We ran MACE-MPA-0 (machine-learned potential) on cubic Co3S4 (Fd-3m, cubic) ((001)-plane biaxial strain: +0.75%) (remark: without LO-TO splitting) and found that its highest-frequency Γ mode without LO–TO splitting is 369 cm⁻¹. In the lab, Co3S4 (cubic thiospinel, Fd-3m) shows a highest zone-centre phonon of 389 cm⁻¹ (film, Raman spectroscopy).